Computed values

| formula | symmetry | system | experimental value | functional | E_f [eV atom⁻¹] |
|---|---|---|---|---|---|
| V2MoO8 | P1 | - | - | r2SCAN+rVV10 | -2.25 |
| Zn(OH)2·3H2O | Cc | - | - | r2SCAN+rVV10 | -1.14 |
| 2H-SiC | P6_3mc | - | SiC (β, F-43m): formation enthalpy = -65.27 kJ/mol (298.15 K) | DFT (PBE) | -0.20 |
| HfOF2 | Pca2_1 | - | - | DFT (PBE) | -3.59 |
| AlPt2 | Pnma | - | AlPt2 (Pmma): formation enthalpy = -264 kJ/mol (quoted from the de Boer 1988 and Pretorius 1991 compilations) | DFT (PBE) | -0.85 |
| MoMgO4 | C2/m | - | MoMgO4 (monoclinic, C2/m): formation enthalpy = -1400.4 kJ/mol (298 K) | r2SCAN+U | -2.37 |
| Cu3K3Si2O7 | R32 | - | - | DFT (r2SCAN) | -1.85 |
| NdLiS2 | Pmma | - | - | DFT (r2SCAN) | -1.97 |
| CuBe3 | P63/mmc | - | - | DFT (r2SCAN) | -0.07 |
| CrNiF6 | R-3 | - | - | r2SCAN+U+rVV10 | -2.52 |
| RhScO3 | R-3 | ISPIN = 1 | - | DFT (r2SCAN) | -2.31 |
| HfIBr2 | Amm2 | - | - | HSEsol | -1.34 |
| LiF | Pm-3m | - | LiF (Fm-3m): formation enthalpy = -616 kJ/mol (298 K) | DFT (r2SCAN) | -2.86 |
| Zr2Ir | Fd-3m | - | - | DFT (r2SCAN) | -0.69 |
| NiCoS4 | P2/m | - | - | DFT (r2SCAN) | -0.43 |
| WCs2Se4 | Pnma | - | - | r2SCAN+rVV10 | -1.04 |
| AlBa4SbO8 | Cmmm | - | - | DFT (r2SCAN) | -2.78 |
| Al2LiRbSe4 | Cc | - | - | HSEsol | -1.22 |
| AuKTe4 | P2/c | - | - | r2SCAN+rVV10 | -0.34 |
| MoLa2O6 | Ccce | - | - | DFT (PBE) | -2.94 |
| NaSbN2 | I-42d | - | - | DFT (r2SCAN) | 0.06 |
| LiTaSiO5 | Cc | - | - | DFT (r2SCAN) | -2.98 |
| LiBaMnO4 | P63 | - | - | DFT (PBE) | -2.17 |
| SrNa2C | Fm-3m | - | - | r2SCAN+rVV10 | 1.01 |
| ZnK2Se2 | Ibam | - | - | r2SCAN+rVV10 | -1.23 |
| CuNd2RbS4 | Cmcm | - | - | DFT (PBE) | -1.63 |
| AgLuS2 | P21/c | - | - | DFT (r2SCAN) | -1.50 |
| NaRu2O4 | Pnma | - | - | DFT (r2SCAN) | -1.29 |
| MnBa2F6 | I4/mmm | - | - | r2SCAN+U | -3.76 |
| Ir2CoFe | Pmm2 | - | - | DFT (r2SCAN) | -0.07 |
| Fe3F8·2H2O | C2/m | - | - | r2SCAN+U | -2.08 |
| TaTiO4 | I4_1md | - | - | r2SCAN+U | -3.24 |